Task: estimate the DFT-PBEsol result for MnNiF4 [Cmmm] (remark: doubtful).
Answer: hole mass (harmonic mean over directions) 2.848 m_e

Task: estimate the DFT-r2SCAN result for Ba2SrTi3O9 [Pm] (-1.2% equibiaxial strain in (001)).
Answer: hole mass (harmonic mean over directions) 1.240 m_e, energy relative to the unstrained cell 2.476 meV/atom and mean in-plane stress, positive in tension -2.588 GPa

Q: What does DFT-r2SCAN give for Pb2TiSnO6 [P4mm]?
A: The hole mass (harmonic mean over directions) is 0.684 m_e.

Q: What does DFT (LDA) give for ScTlMo2O8 [P-3m1] (ε_[0001] = +1.2%, uniaxial) (remark: doubtful)?
A: The hole mass (harmonic mean over directions) is 1.671 m_e.

Q: What does DFT-PBE give for ordered Mg0.5Cd0.5SnS2 [Amm2] (remark: doubtful)?
A: The hole mass (harmonic mean over directions) is 1.450 m_e.

Q: What does DFT-PBE give for lithium tellurate [Cmcm] (remark: doubtful)?
A: The hole mass (harmonic mean over directions) is 2.263 m_e.

Task: estimate the DFT-PBEsol result for brownmillerite Sr2In2O5 [Ima2] (+1.6% strain along [100], no Poisson relaxation) (remark: doubtful).
Answer: hole mass (harmonic mean over directions) 0.741 m_e

Q: What does PW91 give for PbSrSn2O6 [Fm-3m] (remark: doubtful)?
A: The hole mass (harmonic mean over directions) is 1.202 m_e.

Q: What does DFT-PBE give for ordered K0.5Na0.5TaO3 [P4/mmm] (remark: doubtful)?
A: The hole mass (harmonic mean over directions) is 1.596 m_e.

Q: What does TASK give for wurtzstannite Cu2MnGeS4 (+4.5% [001]/[100] shear strain)?
A: The hole mass (harmonic mean over directions) is 0.628 m_e and the largest spin moment on one atom is 4.381 μB.
When unstrained Cu2MnGeS4 (Pmn21) is measured, the ordered moment is 4.3 μB (for Mn, neutron diffraction).

Q: What does DFT-PBEsol give for Ag2BiO3 [Pc] (+1.12% shear strain between [100] and [010]) (remark: doubtful: it relaxed to a cell whose proportions differ from the given one's by over 8%)?
A: The hole mass (harmonic mean over directions) is 1.288 m_e, the energy relative to the unstrained cell is 0.105 meV/atom and the shear stress is 0.217 GPa.

Task: estimate the DFT-PBE result for cubic lead hafnate [Pm-3m] (remark: doubtful).
Answer: hole mass (harmonic mean over directions) 1.677 m_e

Task: estimate the vdW-DF result for BaPbZr2O6 [Pmm2] (remark: doubtful).
Answer: hole mass (harmonic mean over directions) 1.711 m_e

Task: estimate the DFT-PBEsol result for CdZnGeO4 [Imma] (with the lattice vectors of CdZnSiO4) (remark: doubtful).
Answer: hole mass (harmonic mean over directions) 1.480 m_e

Q: What does DFT-PBE give for MgScYO4 [Aem2] (at 3 GPa) (remark: doubtful)?
A: The hole mass (harmonic mean over directions) is 1.275 m_e.

Task: estimate the AM05 result for ScInO3 [R3c] (12 GPa).
Answer: hole mass (harmonic mean over directions) 1.911 m_e